First-principles data

- Y2O3 (space group R-3c): r²SCAN mean atomic volume 14.6 A^3/atom; vs measured: Y2O3 (Ia-3): volume = 14.90 Å³/atom (295 K, diffraction)
- KBaNbO4 (space group P4/nmm): r²SCAN mean atomic volume 15.8 A^3/atom
- CsPtBr3 (space group C2/m): r2SCAN+rVV10 mean atomic volume 35.2 A^3/atom
- BaCu (space group P63/mmc): r2SCAN+rVV10 mean atomic volume 34.8 A^3/atom